DFT results

Crystal, Space group, System, Functional, Remark, Result, lab value
TaNbN2, -, "(010) film, about 12 Å thick (on the ordered crystal's own axes), with C for the outermost N", DFT-PBE, -, N(E) within ~0.2 eV of E_F 0.341 states/eV per atom, -
TiSn2SiO8, #156, -, DFT-r2SCAN, -, ΔE_f -2.23 eV/atom, -
Ag6In8BiSb, Cm, -, PW91, -, N(E) within ~0.4 eV of E_F 0.364 states/eV per atom, -
CGeSi6(11-20) surface, #156, 7.4 Å slab, DFT-PBE, -, VBM depth below vacuum 4.96 eV, -
stishovite (silicon(IV) oxide), -, "(001) surface plane, 8.1 Å slab", HSE06@PBE, -, computed bandgap energy 4.40 eV, "bulk SiO2 (P42/mnm): optical gap 8.75 eV (single crystal, 290 K, optical absorption threshold)"
SnPtS4, #10, -, vdW-DF-cx, -, conduction-band effective mass 0.48 m0, -
SnSiO4(010) surface, #65, 9.7 Å slab, DFT-PBEsol, -, conduction band minimum below the vacuum level 5.66 eV, -
MoW2O9, #65, -, r2SCAN+rVV10, -, incompressibility 189 GPa, -
Sc3GaN4, #123, -, DFT-r2SCAN, -, computed widest gap in the density of states around E_F 0.630 eV; computed energy separation between the highest filled and lowest empty states 0.630 eV, -
elemental selenium, #152, "neutral Li at an interstitial site (Li_i), 27-atom host supercell, chemical potentials taken from the elemental phases", DFT (LDA), -, energy of formation -0.60 eV, -
AlBAs2, #115, "Si substituting for B (SiB), x_Si = 25%", DFT-PBE, -, cell length a 3.792 Å; c lattice constant 5.450 Å; avg. dopant–NN distance (4 neighbors) 2.407 Å; relative change in volume per atom 5.718 %, -
Fe2SeTe(11-20) surface, #187, 8.0 Å slab, DFT-PBE, -, work function Φ 4.89 eV, -
NbMo2(100) surface, #69, 4.8 Å slab, DFT-PBEsol, -, surface energy per unit area 3.38 J m⁻², -
CrAu3, Pm-3m, "(111) surface, 9.3 Å film", DFT-PBEsol, -, surface energy per unit area 1.14 J m⁻², -
Hf5GaSn3, #193, "Sc substituting for Hf (ScHf) (8-fold site), 1/20 substitution", r2SCAN+SOC, doubtful: it includes the strain energy of another functional's geometry, substitution energy -0.16 eV, -
β-cobalt metal, -, -, rSCAN, -, N(E) within ~0.4 eV of E_F 0.752 states/eV per atom; DOS spin polarization near E_F -66.42 %; maximum spin magnetic moment on a single atom 1.862 μB, "Co (cubic close-packed (fcc), nanocrystalline, Fm-3m): ordered moment 1.8 μB (film, 21.6 nm, for Co, 300 K, SQUID magnetometry)"
C54 titanium disilicide(100) surface, #70, 4.8 Å slab, DFT-PBEsol, doubtful: it includes the strain energy of another functional's geometry, surface energy per unit area 2.18 J m⁻², -
GaBP2, R3m, "(11-20) surface, 7.0 Å film", HSE06@PBE, -, computed bandgap energy 1.45 eV, -
Ga3Al2As5, Imm2, -, PET-MAD-S 1.6 (machine-learned potential), -, volume 22.9 Å³ per atom, -
B-ditantalum pentoxide, -, -, DFT-PBEsol, -, computed widest gap in the density of states around E_F 3.094 eV; computed energy separation between the highest filled and lowest empty states 3.094 eV, Ta2O5 (phase not stated): band gap 4.1 eV (approximate value)
ZnAl(11-20) surface, #166, 5.7 Å slab, PBE+D3, "doubtful: the k-mesh, or the interpolation on it, may be too coarse", N(E) within ~0.2 eV of E_F 0.331 states/eV per atom, -
chalcopyrite CuGaS2, I-42d, -, DFT-PBEsol, -, volume 18.3 Å³ per atom, volume 18.72 Å³/atom (diffraction)
Zr2Au, I4/mmm, -, DFT-PBE, -, volume 21.3 Å³ per atom, volume 20.52 Å³/atom (diffraction)
HfSnSe4, #12, "2D sheet, 1L nanosheet", DFT (LDA), -, work function Φ 6.03 eV, -